Computed values

1. Sc2ZnAl3 [P63/mmc]: LDA N(E) within ~0.4 eV of EF 0.694 states/eV per atom
2. CdGa2GeAs4 [I-42m], on the lattice of CdGa2SnAs4: PBEsol (remark: without LO-TO splitting) ω_max(Γ) 241 cm^-1
3. Ti2CuAl3 [R-3m]: LDA ΔHf -0.38 eV per atom
4. Ca2CdNi2 [Immm]: PBEsol mean atomic volume 19.9 Å³/atom
5. LaAuCdGe2 [I-4m2]: r2SCAN-L (remark: doubtful: it includes the strain energy of another functional's geometry) ΔHf -0.48 eV per atom
6. Zr3GeO8 [I-42m], +2.25% shear strain between [001] and [110]: PBEsol (remark: without LO-TO splitting) ω_max(Γ) 737 cm^-1
7. magnesium indium selenide [I-42m], -0.8% biaxial strain in the (110) plane: r2SCAN (remark: without LO-TO splitting) ω_max(Γ) 287 cm^-1
8. LaNiP [I41md]: PBEsol N(E) within ~0.2 eV of EF 0.507 states/eV per atom, G_VRH 54.22 GPa, Hill-averaged Young's modulus 141.2 GPa, stiffness matrix element C11 191.9 GPa, stiffness matrix element C12 72.33 GPa, stiffness matrix element C13 85.80 GPa
9. rhombohedral lanthanum gallate [R-3c], -3% uniaxial strain along [0001], other dimensions held: PBEsol calculated VBM–CBM gap 3.92 eV; vs measured: unstrained LaGaO3 (orthorhombic perovskite, Pnma): band gap 4.4 eV
10. RbTe [Pbam]: r2SCAN (remark: doubtful) ⟨ε∞⟩ 5.259, long-wavelength index of refraction (isotropic average) 2.293
11. As [C2/m]: r2SCAN+D4 N(E) within ~0.4 eV of EF 0.105 states/eV per atom
12. MoCo2 [Cmcm], at 5 GPa: LDA N(E) within ~0.2 eV of EF 1.116 states/eV per atom
13. Na3AgTe [P63/m]: SevenNet-l3i5 (machine-learned potential) (remark: without LO-TO splitting) ω_max(Γ) 234 cm^-1
14. V3MoSe2Te6 [P3m1], on the lattice of W3MoSe2Te6: rVV10 calculated VBM–CBM gap 0.00 eV
15. BeZn2CdTe4 [P-42m]: GW (G₀W₀@r2SCAN) calculated VBM–CBM gap 2.52 eV
16. CaCdSi2N4 [I-4]: PBEsol+U hole effective mass (harmonic mean over directions) 1.263 mₑ
17. MgIn2ZnF6 [Fm-3m]: GAM lowest zone-center optical phonon frequency (negative if imaginary) 54.11 cm^-1, ⟨ε∞⟩ 3.477, long-wavelength index of refraction (isotropic average) 1.865, optical birefringence (extraordinary minus ordinary) 0.000
18. δ-titanium nitride, +1.2% biaxial strain in the (111) plane: MACE-MPA-0 (machine-learned potential) mean atomic volume 9.7 Å³/atom; vs measured: unstrained TiN (Fm-3m): volume 9.51 Å³/atom (diffraction)
19. HfZrRh2P2 [R3m]: PBEsol conduction-band effective mass 0.30 mₑ
20. AlGa4N3O3 [Pmm2]: HSE06 transverse sound velocity vt of the polycrystalline aggregate 3.353 km/s, Debye characteristic temperature from elastic data 485.5 K
21. PbZn2SeTe2 [Cm]: HSE06 calculated VBM–CBM gap 1.56 eV
22. RhNi2AgAl4 [P4/mmm]: rev-vdW-DF2 mean atomic volume 13.4 Å³/atom
23. Ti2ZnGa [I4/mmm]: HSE06 lowest zone-center optical phonon frequency (negative if imaginary) 177.3 cm^-1
24. Cu3TaS2Te2 [Cmm2]: PBEsol Debye characteristic temperature from elastic data 236.4 K, hole effective mass (harmonic mean over directions) 0.406 mₑ